DFT results

NaCl-type SnSe, (110) surface, 8.4 Å film by HSE06 -> calculated band gap 1.22 eV; vs measured: bulk SnSe (Pnma): band gap = 0.9 eV (approximate)
2H-NbS2, 2D slab, 2 layers by r2SCAN+D3(BJ) -> calculated band gap 0.00 eV; vs measured: bulk NbS2 (P63/mmc): band gap = 0 eV (a metal, no gap)